CeB2C [No. 166] by r2SCAN meta-GGA => volume 11.9 Å³/atom [expt.: volume = 11.85 Å³/atom (diffraction)]
Be3NbN3 [No. 187] by the RPA on the volume (on PBEsol's orbitals) => volume by the RPA 7.93 Å³ per atom
LiCa3Fe2N3 [Cccm] by r2SCAN meta-GGA => calculated band gap 0.59 eV
Cu2CoCrO4 [No. 164] by r2SCAN+U => volume 10.3 Å³/atom
magnesium tetrahydroaluminate (MgAl2H8) [No. 12] by r2SCAN+rVV10 => density 1.38 g/cm³, energy above competing phases 25 meV/atom, cohesive energy 2.65 eV/atom [expt.: MgAl2H8 (P-3m1): density = 1.1 g/cm³]
CrI2 [P63/mcm] by r2SCAN+rVV10 => largest atomic moment 3.92 μB, magnetisation 0.50 T, size of the spin polarisation at Fermi level 100 %, lead of parallel spins over the best other order 78 meV per magnetic atom [expt.: CrI2 (Cmc21): ordered moment = 2.95 μB (for Cr, 8 K, time-of-flight neutron powder diffraction)]
SVPO (Ag2VO2(PO4)) [No. 12] by DFT (PBE) => calculated band gap 1.57 eV
Sc3Tl2 [Immm] by r2SCAN meta-GGA => density 7.72 g/cm³, cohesive energy 3.54 eV/atom, states at Fermi level 0.54 per eV per atom